crystal  space group  system  theory  remark  result  experiment
KRuO3  Pm-3m  -  r²SCAN  -  volumetric mass density 5.35 g/cc; cohesive energy (E_coh) 4.50 eV per atom  -
BaHfF6  Fm-3m  -  HSE06  -  ΔH_f -4.04 eV per atom  -
NaTl-type LiCd  -  -  r²SCAN  -  ΔH_f -0.26 eV per atom  -
BeCO3 (beryllium carbonate)  Pma2  -  an optimally tuned hybrid  -  calculated energy band gap 10.39 eV  -
Hg2TeI  C2/c  -  HSE06  -  calculated smallest direct band-gap energy E_g,dir 1.83 eV  -
LuOF (lutetium oxyfluoride)  P-3m1  non-spin-polarized  HSE06+D3  -  calculated energy band gap 6.51 eV  -
UCo2Si2  I4/mmm  no spin  r²SCAN  -  calculated energy band gap 0.00 eV  -
La2AsTe  R-3m  non-spin-polarized  r²SCAN  -  K_0 63 GPa  -
SbAsF8  P1  -  rev-vdW-DF2  -  total magnetic moment per atom 0.00 μB/atom  -
InBi  F-43m  -  r²SCAN  -  atomic volume 38.6 Å³ per atom  InBi (P4/nmm): volume = 29.88 Å³/atom (diffraction)
Zn2FeO3  Imm2  -  r²SCAN+U  -  volumetric mass density 5.39 g/cc; E_compound − E_competing phases 41 meV atom⁻¹  -
CsKPd2F6  Fm-3m  -  r²SCAN  -  atomic volume 16.1 Å³ per atom  -
K2Be5H12  P1  no spin  r²SCAN  -  atomic volume 10.8 Å³ per atom  -
Li2CuVS4  P-42m  -  r²SCAN+rVV10  the crystal is unstable  −ΔE_rxn for O2 uptake 6.25 eV per molecule  -
Lu12Ni4PdSn  Immm  -  r²SCAN  -  total magnetic moment per atom 0.00 μB/atom  -
Ba2LuBiO6  R-3  -  r²SCAN  -  volumetric mass density 8.09 g/cc; E_compound − E_competing phases -98 meV atom⁻¹; cohesive energy (E_coh) 5.45 eV per atom  -
Sr3Pb2Mn5O15  P4/mmm  -  r²SCAN+U  -  ΔH_f -2.12 eV per atom  -
CuBe  Pm-3m  -  GGA-PBE  -  atomic volume 9.8 Å³ per atom  volume = 9.82 Å³/atom (diffraction)
LiSClO3  P1  -  r²SCAN  -  volumetric mass density 1.77 g/cc; E_compound − E_competing phases 9 meV atom⁻¹; cohesive energy (E_coh) 3.92 eV per atom  -
Fe2CoGa  F-43m  -  r²SCAN  -  atomic volume 11.8 Å³ per atom  Fe2CoGa (Fm-3m): volume = 11.99 Å³/atom (diffraction)
Mn2Co2RhSb  P4/nmm  -  r²SCAN  -  total magnetic moment per atom 1.67 μB/atom  -
FePdOCl3  Cm  -  r²SCAN+U+rVV10  -  volumetric mass density 3.86 g/cc  -
HfPt3  P63/mmc  -  GGA-PBE  -  ΔH_f -1.04 eV per atom  -
CrIBr2  P1  -  r²SCAN+rVV10  -  highest magnetic moment on any atom 2.90 μB; saturation magnetization 0.30 T; ferromagnetic stabilization energy relative to the lowest competing magnetic order 2.3 meV per magnetic atom  -